Simulation summary

TiTaNbC3 in I4mm, neutral Ti vacancy, 30-atom cell, from the pure elements by revTPSS (remark: doubtful: it includes the strain energy of another functional's geometry) -> formation enthalpy 6.27 eV
LiAg in I4₁/amd, No. 141, (0 0 1) surface plane, 4.5 Å film by PBE+D4 -> electron work function 3.37 eV
platinum ditelluride (PtTe₂), Te-site P in a sheet, 4.17% P by PBE -> total spin moment per cell 1 Bohr magnetons, maximum site-projected spin moment 0.137 Bohr magnetons
beta-V2O5 in P21/m, sheet, 1 layer by r2SCAN -> computed direct gap E_g,dir 2.131 eV; vs experimental value: bulk V2O5 (Pmmn): smallest direct gap = 2.3 eV (powder, diffuse reflectance)
IrPdGe in P4/nmm, No. 129, Pd-site In, 1 in 8 by PBE -> length of lattice vector a 3.979 angstrom, unit cell dimension c 6.211 angstrom, mean dopant–nearest-neighbour distance 2.555 angstrom, ΔV/V (per-atom volumes) 2.308 %
LiAg₂Ga in Fm3̄m, No. 225, (1 1 0) surface plane, 9.0 Å film by PBE -> average distance from each atom to its closest neighbor 2.721 angstrom, slab thickness between the outermost nuclei 7.134 angstrom, shortest interatomic contact 2.695 angstrom
Cs₂BiSbO₄ in C2, No. 5, O-site N (next to 1 Sb), 25% N by PBE -> total spin moment per cell 1 Bohr magnetons, maximum site-projected spin moment 0.317 Bohr magnetons
L10 NiZn, (1 1 0) surface plane, 5.8 Å film by PBE -> average distance from each atom to its closest neighbor 2.476 angstrom, slab thickness between the outermost nuclei 4.006 angstrom, shortest interatomic contact 2.419 angstrom
In₂CS in R3m, No. 160, (112̄0) surface plane, 5.8 Å film by PBE -> E_vac − E_VBM 4.75 eV
BaLaFe₂O₆ in Fm3̄m, No. 225 by PBEsol (remark: doubtful: the cell and its end members may not have kept one structure) -> energy of mixing ΔE_mix (reference states: BaFeO₃ and LaFeO₃, both in space group Pm3̄m) -23.25 meV atom⁻¹
GaAlP₂ in Pmn2₁, No. 31, neutral P vacancy defect (next to 1 Al and 3 Ga), under +1.5% of biaxial strain in the (001) plane, 32-atom cell by PBEsol -> mean outward relaxation of the nearest neighbours around the defect -0.154 angstrom, maximum change in position of a host atom 0.418 angstrom
Sn2AsPCl2 in Pm, sheet, 2 layers by rVV10 -> cleavage energy E_cl 0.43 J m-2